Computed values

rock-salt HfC [Fm-3m], at 5 GPa / DFT-PBEsol / volume 12.0 Å³/atom
SbB3N4 [Imm2] / GFN1-xTB (tight binding) / volume 13.4 Å³/atom
AlGaO$_{3}$ [R3m, #160], biaxial ε$_{∥}$ = +2%, (0001) plane / TPSS / volume 10.1 Å³/atom
wurtzite AlN [P63mc], at 10 GPa / PBEsol+D3(BJ) / volume 9.8 Å³/atom; vs experiment: AlN (P63mc) at ambient pressure: volume 10.43 Å³/atom (diffraction)
cubic PbTiO3 [Pm-3m] / CHGNet 0.3.0 (machine-learned potential) / volume 12.6 Å³/atom; vs experiment: PbTiO3 (P4mm): volume 12.67 Å³/atom (158 K, diffraction)
L12 Fe3Pt [Pm-3m] / revPBE / volume 13.4 Å³/atom; vs experiment: volume 12.97 Å³/atom (diffraction)
H$_{2}$Mg$_{2}$SiO$_{5}$ [Imm2, #44] / MACE-MPA-0+D3(BJ) (machine-learned potential) / volume 11.7 Å³/atom
TiHf$_{2}$GeO$_{8}$ [P2, #3], uniaxial [001] strain of -1.5% / PET-MAD-S 1.6 (machine-learned potential) / volume 12.4 Å³/atom